DFT results

Task: estimate the GGA-PBEsol result for NaCl-type ScP.
Answer: DOS within ~0.2 eV of E_F 0.133 states/eV per atom, Drude plasma energy ħω_p averaged over directions 3.246 eV and ρ_0λ averaged over transport directions 35.04 10⁻¹⁶ Ω m²

Q: What does GGA-PBEsol give for L12 LaPd3 (Pm-3m) (-2.4% biaxial strain in the (001) plane)?
A: The resistivity ρ at 300 K is 7.0 μΩ cm.

Task: estimate the GGA-PBEsol result for alpha-B (R-3m).
Answer: min. optical phonon freq. at Γ (imag. as negative) 488.7 1/cm, κ_l,avg (300 K) 113.7 W/m·K, basal-plane (⊥ c) lattice thermal conductivity at T = 300 K 86.79 W/m·K, κ_ph ∥ c at 300 K 167.6 W/m·K and Tr(κ_L)/3 at 300 K with zero isotopic mass variance 132.7 W/m·K
As measured, B (phase not stated) has a thermal conductivity of 27.7 W/(m K) (300 K). As measured, B (rhombohedral, R-3m) has a thermal conductivity of 27 W/(m K) (298 K). As measured, B (β-rhombohedral, R-3m) has a thermal conductivity of 27.4 W/(m K) (298 K).

Task: estimate the GGA-PBEsol result for zincite (ZnO) ((0001) biaxial strain, ε = +2.4%).
Answer: strain component in the direction normal to (0001) -2.514 %

Q: What does CHGNet 0.3.0 (machine-learned potential) give for ordered Mg0.5Zn0.5O (P-4m2, no. 115) ((100) biaxial strain, ε = +2%)?
A: The V/N is 12.6 Å3/atom.

Q: What does CHGNet 0.3.0 (machine-learned potential) give for K2NaRhF6 (Fm-3m, no. 225)?
A: The V/N is 15.4 Å3/atom.
As measured, it has a volume of 14.62 Å³/atom (diffraction).

Q: What does LDA (VWN) give for 2H-SnS2 (P-3m1) (+0.5% biaxial strain in the (0001) plane)?
A: The CBM effective mass is 0.36 m_e.

Task: estimate the GGA-PBEsol result for ordered Ge0.25Si0.75 (P3m1, no. 156) (under uniaxial strain of -0.5% in the [0001] direction).
Answer: transverse elastic wave velocity in the polycrystal 4.312 km/s and Debye temperature from elastic constants 519.3 K